| Compound | Space group | Case | Theory | Remark | Result | experiment |
|---|---|---|---|---|---|---|
| MoCo3 | I4/mmm | - | r2SCAN meta-GGA | - | DOS within ~0.2 eV of EF 0.713 states/eV per atom; mean Fermi speed 3.229 10⁵ m/s; spin polarization around the Fermi energy -29.63 %; maximum local spin moment 1.490 μ_B | - |
| MnB2 | P6/mmm | on the lattice of NbB2 | DFT-LDA | - | DOS within ~0.2 eV of EF 0.636 states/eV per atom; mean Fermi speed 3.049 10⁵ m/s; spin polarization around the Fermi energy 17.70 %; maximum local spin moment 2.377 μ_B | unstrained MnB2 (P6/mmm): ordered moment 2.6 μB (powder, for Mn, neutron diffraction) |
| Al4N2AsSb | Pmm2 | -2% biaxial strain in the (100) plane | r²SCAN+SOC | - | DOS within ~0.2 eV of EF 0.229 states/eV per atom | - |
| Ti3PbO | Cmcm | on the lattice of Zr3PbO | AM05 | - | DOS within ~0.2 eV of EF 1.123 states/eV per atom | - |
| Nb8Pd | Fmmm | - | DFT-LDA | - | DOS within ~0.2 eV of EF 0.962 states/eV per atom | - |
| TaNb9 | P4/mmm | - | LAK | doubtful: the k-mesh, or the interpolation on it, may be too coarse | DOS within ~0.2 eV of EF 1.466 states/eV per atom | - |
| BaNiPb2 | Cmcm | +1% uniaxial strain along [100], other dimensions held | HSE06 hybrid DFT | - | DOS within ~0.2 eV of EF 0.516 states/eV per atom; E(ε) − E(0) 0.647 meV/atom; σ (uniaxial, tension positive) 0.687 GPa | - |
| Pt5Pd2Zn | I4/mmm | +2.4% biaxial strain in the (100) plane, other dimensions held | SOGGA11 | - | DOS within ~0.2 eV of EF 1.076 states/eV per atom | - |
| ordered Mg0.5Zn0.5Pt3 | Fm-3m | -0.8% biaxial strain in the (111) plane | BEEF-vdW | - | DOS within ~0.2 eV of EF 0.965 states/eV per atom; E(ε) − E(0) 2.037 meV/atom; direction-averaged in-plane stress σip (positive for tension) -2.689 GPa | - |
| AgMnAuAsTe4 | I-4 | - | DFT (PBEsol) | - | DOS within ~0.2 eV of EF 0.251 states/eV per atom; spin polarization around the Fermi energy 83.12 %; maximum local spin moment 3.748 μ_B | - |
| Ir6NiRu | Cmmm | +2.4% biaxial strain in the (001) plane, other dimensions held | r2SCAN meta-GGA | doubtful: the average over energy may be far from the value at the Fermi level itself, and can even change the other way | DOS within ~0.2 eV of EF 1.152 states/eV per atom | - |
| TiV2Mo | Fm-3m | - | DFT-LDA | - | DOS within ~0.2 eV of EF 1.693 states/eV per atom; mean Fermi speed 3.792 10⁵ m/s | - |